Computed values

We ran PET-OMat-S (machine-learned potential) on CaZrMn4Si4 in C2/m and found that its volume per atom is 15.2 Å^3/atom.
We ran PET-OMat-S (machine-learned potential) on LuTaO4 (lutetium tantalate) in P-4m2 (pressure: 4.5 GPa) and found that its volume per atom is 11.0 Å^3/atom. In the lab, LuTaO4 (P2/c) at ambient pressure shows a volume of 11.92 Å³/atom (diffraction).
We ran PBE on Fe2Pt3Ni3 in Pmm2 ((001)-plane biaxial strain: +0.8%) and found that its volume per atom is 13.3 Å^3/atom.
We ran PBE on β-brass (CuZn) and found that its volume per atom is 12.9 Å^3/atom. In the lab, it shows a volume of 12.77 Å³/atom (diffraction).
When ordered Mg0.5Zn0.5O in Pm ((010)-plane biaxial strain: +1%) is calculated with rigid-ion Morse (force field), the volume per atom is 11.9 Å^3/atom.
We ran LDA on tetragonal germanium dioxide and found that its volume per atom is 9.2 Å^3/atom. In the lab, GeO2 (P42/mnm) shows a volume of 9.21 Å³/atom (diffraction).
We ran PET-MAD-S 1.6+D3(BJ) (machine-learned potential) on AuSbV2O7 in C2 (-1.5% biaxial strain in the (001) plane) and found that its volume per atom is 14.0 Å^3/atom.
We ran MACE-MPA-0 (machine-learned potential) on K2GeAs2 in Ibam ((001)-plane biaxial strain: +3%) and found that its volume per atom is 32.9 Å^3/atom. As measured, unstrained K2GeAs2 (Ibam) has a volume of 30.58 Å³/atom (diffraction).
When HgNO3 (mercurous nitrate) in R3m is calculated with PBEsol, the volume per atom is 13.7 Å^3/atom. As measured, HgNO3 (P21) has a volume of 15.12 Å³/atom (diffraction).
When SrLaAlO4 (strontium lanthanum aluminate) in I4mm is calculated with RPBE, the volume per atom is 13.3 Å^3/atom.
We ran PBE on ordered NiGe0.25Si0.75 in P2_1 and found that its volume per atom is 12.0 Å^3/atom.
When MgCePd in P-62m is calculated with PET-OMat-S (machine-learned potential), the volume per atom is 23.0 Å^3/atom. As measured, it has a volume of 23.25 Å³/atom (diffraction).